DFT results

| crystal | symmetry | system | functional | remark | result | measured |
|---|---|---|---|---|---|---|
| AuCu3Sn4 | C2, #5 | -0.5% (001) biaxial strain | LDA | - | density of states within about 0.4 eV of the Fermi level 0.318 states/eV per atom; energy relative to the unstrained cell 0.464 meV/atom; mean in-plane stress, positive in tension -0.821 GPa | - |
| L12 LiAl3 | - | - | CHGNet 0.3.0 (machine-learned potential) | - | lowest optical phonon at the zone centre (negative if imaginary) 149.1 cm⁻¹ | - |
| Li2H6SeSO10 | P1, #1 | - | PBE0@PBE | - | calculated smallest direct gap 6.969 eV | - |
| BaSrTi2O6 | P4/mmm, #123 | - | rSCAN | - | electron effective mass 0.61 m_e | - |
| cubic BaZrO3 | - | +3% (001) biaxial strain | r2SCAN | doubtful | hole mass (harmonic mean over directions) 1.299 m_e | - |
| Fe2InP | P21 | -0.8% biaxial strain in the (100) plane | PBEsol | - | density of states within about 0.2 eV of the Fermi level 0.702 states/eV per atom; spin polarisation near the Fermi level -60.60 %; largest spin moment on one atom 1.438 μB; energy relative to the unstrained cell 0.898 meV/atom; mean in-plane stress, positive in tension -1.307 GPa | - |
| AgH2N | P4_2/ncm, #138 | - | MACE-MPA-0+D3(BJ) (machine-learned potential) | without LO-TO splitting | highest zone-center phonon 3283 cm-1 | - |
| cubic CsPbF3 | Pm-3m | - | RPBE+D3 | - | calculated band gap 2.78 eV | - |
| ScN | P6_3mc, #186 | lattice parameters set to InN values | PBEsol | - | calculated smallest direct gap 2.808 eV | unstrained ScN (rock-salt, Fm-3m): smallest direct gap = 2.1 eV |
| Rb2CuBiCl6 | P-3m1, #164 | - | PBEsol | doubtful | hole mass (harmonic mean over directions) 4.259 m_e | - |
| CsLiNb2O6 | R3m, #160 | - | PBE | - | density 4.913 g/cm³; mean distance to the nearest neighbour 1.986 Å; lattice constant a 5.790 Å; lattice constant c 14.73 Å; mean distance from the Cs site to its 12 nearest neighbours 2.941 Å | - |
| WMoS2Se2 | Pm, #6 | - | HSE06@PBE | - | calculated smallest direct gap 1.589 eV | WMoS2Se2 (alloy, P63/mmc): optical gap = 1.74 eV (nanostructure, UV-Vis absorbance) |
| AlBAs2 | R3m, #160 | +3.6% axial strain in the [1-100] direction | PBE | - | volume 19.1 Å³/atom | - |
| MgZnO2 | P3m1 | -2% biaxial strain in the (0001) plane | WC | - | energy relative to the unstrained cell 6.192 meV/atom; mean in-plane stress, positive in tension -4.284 GPa | - |
| Cu2NiO4 | Imma, #74 | -1.5% (001) biaxial strain | PBE | - | lattice constant a 5.576 Å; lattice constant b 5.639 Å; lattice constant c 8.971 Å; density 5.882 g/cm³; mean distance to the nearest neighbour 1.921 Å; shortest distance from O to its first shell of neighbours 1.906 Å | - |
| ZnTlScO4 | R3m, #160 | - | PW91 | - | volume 13.6 Å³/atom | - |